{"formula": "rhombohedral Ga₂InN₃", "sg": "R3, rhombohedral", "xc": "GGA-PBEsol", "atomic volume [Å³/atom]": 12.7}
{"formula": "rhombohedral GaInNSb", "sg": "R3m, rhombohedral", "xc": "LDA", "remark": "doubtful", "mean Fermi speed [10⁵ m/s]": 9.024}
{"formula": "Ti4Co5Pt", "sg": "P4/mmm", "case": "+2% biaxial strain in the (001) plane", "xc": "SevenNet-l3i5 (machine-learned potential)", "strain-induced change in total energy [meV per atom]": 5.735, "avg. in-plane stress (+ = tension) [GPa]": 3.611}
{"formula": "hexagonal RbCdCl₃", "sg": "P6₃mc, hexagonal", "xc": "PET-OMAD-S+D3(BJ) (machine-learned potential)", "elastic stiffness coefficient c11 [GPa]": 39.68, "elastic stiffness coefficient c12 [GPa]": 14.70, "elastic stiffness coefficient c13 [GPa]": 10.60, "elastic stiffness coefficient c33 [GPa]": 39.65, "elastic stiffness coefficient c44 [GPa]": -6.77}
{"formula": "hexagonal WNbP₂Br₂", "sg": "P6̄m2, hexagonal", "xc": "LDA", "density of states N(E) averaged over approximately E_F ± 0.2 eV [states/eV per atom]": 0.650}
{"formula": "rhombohedral MgBi₂TiO₆", "sg": "R3̄, rhombohedral", "case": "(0001)-plane biaxial strain: -3%", "xc": "r²SCAN", "computed bandgap [eV]": 2.85}
{"formula": "tetragonal Hf₂SnSiO₈", "sg": "I4̄m2, tetragonal", "case": "(110)-plane biaxial strain: -3%", "xc": "LAK", "computed smallest direct gap [eV]": 4.694}
{"formula": "SnPbSi6", "sg": "R3m", "case": "-1% biaxial strain in the (0001) plane", "xc": "GGA-PBE", "ε_⊥ (normal to the (0001) plane) [%]": 0.497}
{"formula": "orthorhombic Cd₂ZnF₆", "sg": "Immm, orthorhombic", "case": "under 12 GPa", "xc": "LDA", "computed bandgap [eV]": 3.13}
{"formula": "monoclinic FeNbO₂S₂", "sg": "Pm, monoclinic", "case": "under 8 GPa", "xc": "GGA-PBE", "density of states N(E) averaged over approximately E_F ± 0.2 eV [states/eV per atom]": 0.435, "spin polarisation near the Fermi level [%]": 8.68, "max. atomic spin moment m_s [μ_B]": 0.553}
{"formula": "zinc-blende ZnSe", "sg": "F-43m", "experiment": "density = 5.26 g/cm³ (theoretical density), a = 5.667 Å (cubic)", "xc": "GGA-PBE", "D_calc [g/cc]": 5.088, "average distance from each atom to its closest neighbor [Å]": 2.483, "lattice parameter a [Å]": 5.733, "average Zn-site bond length (4 nearest neighbors) [Å]": 2.483}
{"formula": "Si2C3", "sg": "I-4m2", "xc": "LAK", "hole eff. mass (directional harmonic avg.) [mₑ]": 0.568}
{"formula": "Cd2Si2As3Br3", "sg": "Cm", "xc": "revPBE", "remark": "doubtful: it includes the strain energy of another functional's geometry", "E_f [eV/atom]": -0.29}
{"formula": "vacancy-ordered double perovskite Cs₂SnCl₆", "case": "(001) biaxial strain, ε_∥ = -3%, ε_⊥ = 0", "xc": "GGA-PBEsol", "strain-induced change in total energy [meV per atom]": 5.283, "avg. in-plane stress (+ = tension) [GPa]": -0.978}
{"formula": "14H-SiC", "case": "(0001)-plane biaxial strain: +3%", "experiment": "unstrained SiC (3C): band gap = 2.3 eV (indirect; same value listed for 0 K and room temperature)", "xc": "GGA-PBEsol", "computed bandgap [eV]": 1.53}
{"formula": "AlIn3Sb2As2", "sg": "Cmm2", "case": "at 3 GPa", "xc": "HSE", "computed bandgap [eV]": 0.82}
{"formula": "NiAs-type MoN", "sg": "P6₃/mmc, hexagonal", "case": "-2.4% uniaxial deformation along [0001]", "experiment": "unstrained MoN (P63mc): volume = 10.01 Å³/atom (diffraction)", "xc": "GGA-PBE", "atomic volume [Å³/atom]": 9.9}
{"formula": "tetragonal Cs₂SnGeI₆", "sg": "P4/m, tetragonal", "xc": "PET-OMAD-S (machine-learned potential)", "remark": "without LO-TO splitting", "highest phonon wavenumber at q = 0 (without LO–TO splitting) [cm-1]": 118}
{"formula": "monoclinic GdZrF₇", "sg": "P2₁, monoclinic", "xc": "PBE+U", "net spin moment [μ_B/atom]": 0.78}
{"formula": "orthorhombic Sr₂CaF₆", "sg": "Immm, orthorhombic", "xc": "GGA-PBEsol", "electron effective mass m* [mₑ]": 0.52}
{"formula": "cubic LiHgP", "sg": "F4̄3m, cubic", "case": "(111) biaxial strain, ε_∥ = +3%, ε_⊥ = 0", "xc": "PET-MAD-S 1.6+D3(BJ) (machine-learned potential)", "strain-induced change in total energy [meV per atom]": 14.12, "avg. in-plane stress (+ = tension) [GPa]": 3.767}
{"formula": "Ge2SSe", "sg": "Pmn21", "experiment": "Ge2SSe (alloy, Pnma): band gap = 1.28 eV (optical absorption)", "xc": "r2SCAN+rVV10", "computed bandgap [eV]": 0.95}
{"formula": "NiSe", "case": "freestanding sheet", "xc": "r²SCAN", "density of states N(E) averaged over approximately E_F ± 0.2 eV [states/eV per atom]": 1.206}
{"formula": "tetragonal HfZr₃Se₈", "sg": "P4̄m2, tetragonal", "xc": "r²SCAN", "computed bandgap [eV]": 0.72}